Simulation summary

| Formula | Symmetry | Theory | net magnetization [μB per atom] | measured |
|---|---|---|---|---|
| Rh7Pd6 | R-3m | DFT-r2SCAN | 0.6 | - |
| ScGeTe$_{3}$ | P2$_{1}$/m | r2SCAN+rVV10 | 0.0 | - |
| LaHfSbO$_{6}$ | P312 | DFT-r2SCAN | 0.0 | - |
| roaldite (tetrairon nitride) | - | DFT-r2SCAN | 2.2 | saturation moment per atom = 1.772 μB (powder, magnetization) |